* tetragonal barium titanium oxide: PBE mean atomic volume 13.4 A^3/atom; vs experimental value: volume 12.86 Å³/atom (diffraction)
* CHf2N3Ti2 (R3m, rhombohedral), +1% biaxial strain in the (0001) plane: PBE mean atomic volume 11.1 A^3/atom
* Ge7Si3 (R3m), +0.8% biaxial strain in the (10-10) plane: PBE mean atomic volume 23.1 A^3/atom
* Br3CsTi (P6_3/mmc, hexagonal): PBE mean atomic volume 33.2 A^3/atom; vs experimental value: volume 32.27 Å³/atom (diffraction)
* silver(I) bromide (F-43m, cubic): r2SCAN mean atomic volume 30.4 A^3/atom; vs experimental value: AgBr (Fm-3m): volume 24.04 Å³/atom (diffraction)
* CInZr2 MAX phase: WC mean atomic volume 18.1 A^3/atom
* Li16N8OTa2 (R-3, rhombohedral): SevenNet-0 (machine-learned potential) mean atomic volume 9.8 A^3/atom
* beta-bismuth(I) iodide (C2/m, monoclinic), +0.5% biaxial strain in the (100) plane: r2SCAN+D3(BJ) mean atomic volume 41.1 A^3/atom; vs experimental value: unstrained BiI (C2/m): volume 39.78 Å³/atom (diffraction)
* MgZn3O4 (P3m1), -1.6% uniaxial strain along [1-100]: LDA mean atomic volume 11.4 A^3/atom
* HfO6SnSr2 (C2/m, monoclinic), -1% biaxial strain in the (001) plane: AM05 mean atomic volume 13.3 A^3/atom
* TaW (Cmmm), +2.4% biaxial strain in the (001) plane: LAK mean atomic volume 18.0 A^3/atom
* AgIn3 (I4/mmm, tetragonal), -2% biaxial strain in the (001) plane: PBEsol mean atomic volume 22.0 A^3/atom
* AuPO2 (R-3m): PBE mean atomic volume 13.4 A^3/atom
* β-quartz germanium oxide: PBE mean atomic volume 16.9 A^3/atom; vs experimental value: GeO2 (P42/mnm): volume 9.23 Å³/atom (diffraction)
* C3GeSi4 (P-43m, cubic): LDA mean atomic volume 12.3 A^3/atom
* Al6AsP5 (P-4m2, tetragonal), at 3 GPa: PBE+D3(BJ) mean atomic volume 20.2 A^3/atom
* C4MoTi2Zr (C2/m, monoclinic), -0.5% biaxial strain in the (001) plane: LDA mean atomic volume 10.4 A^3/atom
* Ge4SSe3 (Pm), +1% biaxial strain in the (001) plane: rev-vdW-DF2 mean atomic volume 23.3 A^3/atom
* lithium orthoplumbate (Cmcm, orthorhombic): MACE-MPA-0 (machine-learned potential) mean atomic volume 11.5 A^3/atom; vs experimental value: volume 10.99 Å³/atom (diffraction)
* Co3Ge2Hf3Si (P-6, hexagonal): SevenNet-0 (machine-learned potential) mean atomic volume 15.0 A^3/atom
* Sr2ZrTiO6 (Amm2), started as Amm2: PBE mean atomic volume 13.6 A^3/atom
* Mn3Pt (P-4m2, tetragonal), -2.25% biaxial strain in the (001) plane: SevenNet-0 (machine-learned potential) (remark: doubtful) mean atomic volume 12.6 A^3/atom; vs experimental value: unstrained Mn3Pt (Pm-3m): volume 14.08 Å³/atom (diffraction)
* Mo3Ta (Pm-3n, cubic): AM05 mean atomic volume 16.1 A^3/atom
* Cr6Fe16Si7 (Fm-3m, cubic): PBE mean atomic volume 11.7 A^3/atom
* CoNi4Si10 (R-3m), -1% uniaxial strain along [0001]: MACE-MPA-0 (machine-learned potential) mean atomic volume 13.3 A^3/atom
* Al8As6PSb (Pmm2, orthorhombic): PET-OMAD-S (machine-learned potential) mean atomic volume 23.3 A^3/atom
* HfN6NbZr4 (Cm, monoclinic), -3% biaxial strain in the (001) plane: PET-MAD-S 1.6 (machine-learned potential) mean atomic volume 11.4 A^3/atom
* AgAsBr4 (C2/m, monoclinic): MACE-MPA-0+D3(BJ) (machine-learned potential) mean atomic volume 28.1 A^3/atom
* rocksalt scandium monosulphide (Fm-3m, cubic), +1% biaxial strain in the (001) plane: PBEsol mean atomic volume 17.4 A^3/atom; vs experimental value: unstrained ScS (Fm-3m): volume 17.23 Å³/atom (diffraction)
* ordered Hf0.75Zr0.25O2 (P-43m, cubic): MACE-MPA-0+D3(BJ) (machine-learned potential) mean atomic volume 11.0 A^3/atom
* AsGaInP (Pmm2, orthorhombic), +2.4% uniaxial strain along [010]: PBE mean atomic volume 25.3 A^3/atom
* Hf2MoS3Te3 (Cm, monoclinic): rev-vdW-DF2 mean atomic volume 23.7 A^3/atom